Calculated properties

Within DFT-r2SCAN, TaNbCo3Cu3 (P-6m2) (+2.4% biaxial strain in the (11-20) plane) is found to have a volume of 13 Å³ per atom.

Within PET-OMat-S (machine-learned potential), orthorhombic KScHf2Se6 (potassium scandium hafnium selenide) (Amm2, #38) is found to have a volume of 29 Å³ per atom.

Hf3TiW8 (R3m) was studied in PET-OMat-S (machine-learned potential), where its volume equals 18 Å³ per atom.

wurtzite ZnO (P63mc) was studied in DFT-PBEsol, where its volume equals 12 Å³ per atom. As measured, it has a volume of 11.90 Å³/atom (298 K, diffraction).

orthorhombic tridymite (SiO2) (C2221) (+1.2% biaxial strain in the (001) plane) was studied in non-SCC DFTB (tight binding), where its volume equals 14 Å³ per atom. Experimentally, unstrained SiO2 (C2221) has a volume of 15.08 Å³/atom (diffraction).

Within PET-MAD-S 1.6+D3(BJ) (machine-learned potential), monoclinic GaAl4As5 (gallium aluminum arsenide) (Cm, #8) is found to have a volume of 23 Å³ per atom.

Within MACE-MPA-0 (machine-learned potential), orthorhombic Ge2SnSiO8 (Immm, #71) (-1.6% biaxial strain parallel to (010)) is found to have a volume of 10 Å³ per atom.

tetragonal KCo2Se2 (potassium cobalt selenide) (I4/mmm, #139) (under an applied pressure of 1.5 GPa) was studied in SevenNet-l3i5 (machine-learned potential), where its volume equals 20 Å³ per atom.

orthorhombic Ti2S3O (Amm2, #38) was studied in PET-OMat-S (machine-learned potential), where its volume equals 17 Å³ per atom.

hexagonal HgS (mercury sulfide) (P63mc, #186) (under an applied pressure of 12 GPa) was studied in DFT-PBEsol, where its volume equals 22 Å³ per atom. Experiment gives HgS (F-43m) at ambient pressure a volume of 25.05 Å³/atom (diffraction).

orthorhombic Co2NiCu intermetallic (Pmm2, #25) (-3.6% biaxial strain parallel to (001)) was studied in DFT-r2SCAN, where its volume equals 10 Å³ per atom.

Ti4MoN5 (P-6m2) was studied in PET-OMat-S (machine-learned potential), where its volume equals 10 Å³ per atom.

Within SCAN, orthorhombic RuIr3O8 (ruthenium iridium oxide) (Cmmm, #65) is found to have a volume of 11 Å³ per atom.

MoSTe (R3m) was studied in PBE+D3(BJ), where its volume equals 20 Å³ per atom.

Within DFT (LDA), orthorhombic TiSi2O6 (C222, #21) (P2 chemical order, 67% hetero-pairs) is found to have a volume of 15 Å³ per atom.

Within DFT-PBEsol, YF3 (Pm-3m) is found to have a volume of 20 Å³ per atom. As measured, YF3 (Pnma) has a volume of 11.96 Å³/atom (diffraction).